At the DFT-r2SCAN level, zinc monoxide [#160] shows a volume of 11.9 Å³ per atom. Measurements on ZnO (P63mc) find a volume of 11.90 Å³/atom (293 K, diffraction).

At the DFT-r2SCAN level, AlInS<sub>2</sub> [#140] shows an average DOS within approximately ±0.2 eV of the Fermi level of 0.036 states/eV per atom.